Simulation summary

LiNbCl6, two-dimensional structure by PBEsol -> electron affinity 5.26 eV
EuAu4Sb12 (No. 204) by PBE+U -> net spin moment 0.41 Bohr magnetons per atom
NbMoN2 (No. 164), P-3m1 order with 62% unlike pairs by rev-vdW-DF2 (remark: doubtful: it includes the strain energy of another functional's geometry) -> E_rel (reference: P-3m1 ordering, 25% unlike pairs) -7.976 meV/atom
SrPbSn2O6 (No. 31) by PBE -> electron band mass 0.71 m_0
wurtzite AlAs by PET-OMat-S (machine-learned potential) -> average volume per atom 23.6 Å3/atom; vs measured: AlAs (F-43m): volume = 22.67 Å³/atom (diffraction)
HfZrSe4 (No. 119), -3% uniaxial strain along [001] by PBE -> frequency of the lowest Γ-point optical mode (negative values denote imaginary frequencies) -38.94 cm⁻¹
BAs (No. 216), on the lattice of BP by HSE06@PBE -> calculated energy gap 1.69 eV; vs measured: unstrained BAs (cubic, F-43m): band gap = 1.81 eV
SnSi3 (No. 156), +1.6% uniaxial strain along [11-20] by PBEsol (remark: doubtful: it includes the strain energy of another functional's geometry) -> strain energy 0.571 meV/atom
Co3ZnSi5 (No. 156), +2.4% biaxial strain in the (0001) plane by PET-OMAD-S (machine-learned potential) -> strain energy 12.45 meV/atom, mean in-plane stress σ_∥ (positive = tensile) 6.211 GPa
ReMoSSe3 (No. 156) by PBEsol (remark: doubtful: it includes the strain energy of another functional's geometry) -> E_form -0.44 eV/atom
NaLiMn2O3 (No. 19) by r²SCAN -> net spin moment 0.00 Bohr magnetons per atom
W3MoO12 (No. 107), at 3 GPa by PBEsol -> average volume per atom 13.7 Å3/atom